Simulation summary

With evGW0 from PBE, we obtain for bismuth telluride bromide [P3m1] an evGW0 direct band gap of 1.95 eV. As measured, it has a smallest direct gap of 0.5 eV (295 K, absorption edge).
With evGW0 from PBE, we obtain for CsZnCl3 [Pm-3m] an evGW0 direct band gap of 4.29 eV.
With evGW0 from r²SCAN, we obtain for Ba3Pt3F16 [P-1] an evGW0 direct band gap of 5.69 eV.
With evGW0 from PBE, we obtain for TaO2Cl2 [P-1] an evGW0 direct band gap of 4.21 eV.
With evGW0 from PBE, we obtain for IrPSe [Pca2_1] an evGW0 direct band gap of 2.59 eV.
Calculations on Mg2ZnP2 [P3m1] with evGW0 from PBE yield an evGW0 direct band gap of 2.15 eV.
Calculations on Li3Al2H8(BH4) [P2_1] with evGW0 from r²SCAN yield an evGW0 direct band gap of 9.49 eV.
With evGW0 from r²SCAN, we obtain for magnesium disulfate [P2_1] an evGW0 direct band gap of 10.55 eV.
With evGW0 from r²SCAN, we obtain for anhydrite (CaSO4) [Cmcm] an evGW0 direct band gap of 10.64 eV.
Calculations on MgAl2S4 [I-4] with evGW0 from PBE yield an evGW0 direct band gap of 5.41 eV. Experiment gives MgAl2S4 (Pnma) a band gap of 4.14 eV (single crystal, 300 K, optical energy gap).
Calculations on Ca2SnO4 [Pbam] with evGW0 from PBE yield an evGW0 direct band gap of 5.18 eV. In the lab, Ca2SnO4 (Pbam) shows a band gap of 5.05 eV.
Calculations on CaC2 [P3121] with evGW0 from PBE yield an evGW0 direct band gap of 5.08 eV.
With evGW0 from r²SCAN, we obtain for anhydrous zinc sulfate [I-4] an evGW0 direct band gap of 9.51 eV.
With evGW0 from PBE, we obtain for Li6AlP3 [Cm] an evGW0 direct band gap of 2.37 eV.
With evGW0 from r²SCAN, we obtain for TaI2Cl2 [Immm] an evGW0 direct band gap of 2.49 eV.
With evGW0 from r²SCAN, we obtain for ordered Zr0.75Ti0.25O2 [I-42m] an evGW0 direct band gap of 5.95 eV.